Computed values

Calculations on Al2Ga2In3Sb7 in #160 with r2SCAN meta-GGA (remark: doubtful: the gap is so narrow that the bands may be inverted) yield a CBM effective mass of 0.03 m₀. Calculations on AuHS in Aem2 with PBEsol+D3(BJ) yield a calculated E_gap of 1.76 eV. With HISS, we obtain for nickel(II) sulfide (NiS) in #225 an atomic volume of 12.7 Å3/atom. As measured, NiS (R3m) has a volume of 14.02 Å³/atom (diffraction). With PET-OMat-S (machine-learned potential), we obtain for chromium diarsenide (CrAs2) in #12 an atomic volume of 15.4 Å3/atom. Calculations on CdZn2S2Se in Imm2 with r2SCAN+D4 yield an enthalpy of formation of -0.91 eV/atom. Calculations on SnMnBa in #129 with TASK yield a magnetization M of 0.00 Bohr magnetons per atom. Calculations on AuNa2KSe2 in #58 with SevenNet-l3i5 (machine-learned potential) yield a Hill shear modulus of 7.10 GPa, a polycrystalline Young's modulus (Hill) of 18.88 GPa, an isotropic Poisson ratio (VRH) of 0.329, a polycrystalline P-wave velocity of 2.546 km/s, a transverse sound velocity vt of the polycrystalline aggregate of 1.286 km/s and a Debye temperature from elastic constants of 140.8 K. With DFT-LDA, we obtain for full-Heusler AlFe2Nb in #225 ((110) plane strained biaxially by -1%) a calculated E_gap of 0.00 eV. Calculations on AlZn2Mo in #123 (under +3% shear between [100] and [001]) with HISS yield a calculated E_gap of 0.00 eV. Calculations on La3Y2Ta2O12 in Cm with SevenNet-l3i5 (machine-learned potential) yield an atomic volume of 15.0 Å3/atom. Calculations on MoTa3GeP3 in #38 with DFT (PBEsol) yield a room-temperature resistivity of 32.1 micro-ohm cm. With DFT (PBEsol), we obtain for Ga4V2Ag in #139 an atomic volume of 15.2 Å3/atom.